[derived from the RPA on formation and cohesion (on PBEsol's orbitals)] Ce1 N2 Sr1 (space group R-3m): formation energy per N atom by the RPA = -2.62 eV
[DFT (PBEsol)] L21 Fe2CrGa (space group Fm-3m): volume = 11.0 Å³/atom; vs observed: volume = 12.35 Å³/atom (diffraction)
[r2SCAN+rVV10] F2 Li1 O2 Ta1 (space group I-4m2): net moment = 0.00 μB/atom
[DFT (r2SCAN)] Pd2 Sc1 Si2 (space group I4/mmm): shear modulus = 46.2 GPa, Young's modulus = 125 GPa
[r2SCAN+rVV10] K1 Ni3 Te3 (space group Immm): volume = 24.5 Å³/atom
[r2SCAN+rVV10] Cs1 K2 Sb1 (space group Fm-3m): density = 3.54 g/cm³, energy above competing phases = -37 meV/atom, cohesive energy = 1.95 eV/atom
[r2SCAN+U] Ge1 Mn1 O4 Zn1 (space group Pnma): density = 5.19 g/cm³, energy above competing phases = 23 meV/atom
[r2SCANh] ordered Mg0.6Cd0.4Te (space group C2): computed band gap = 2.78 eV
[r2SCAN+rVV10] Al5S2Cl (space group P3m1): volume = 21.4 Å³/atom
[DFT (r2SCAN)] cubic CaCoO3: net moment = 0.55 μB/atom
[DFT (r2SCAN)] ordered K0.5Li0.5VO3 (space group Fdd2): computed least direct gap = 3.18 eV
[hybrid DFT (HSE06)] Cs1 F6 Sb1 Tl2 (space group P-1): computed band gap = 4.72 eV
[r2SCAN+U+rVV10] KMnBr3 (space group Pnma): density = 3.88 g/cm³, energy above competing phases = 22 meV/atom; vs observed: density = 3.85 g/cm³ (NH4CdCl3 type, powder, 298 K, pycnometry)
[r2SCAN+rVV10] Cu1 Na4 O4 (space group Cmcm): energy of formation = -1.11 eV/atom
[DFT (PBE)] Co1 La2 Ni1 Zn2 (space group Pmc21): energy of formation = -0.28 eV/atom
[r2SCAN+rVV10] H6 Mg1 Ni1 O6 (space group P1): energy of formation = -1.33 eV/atom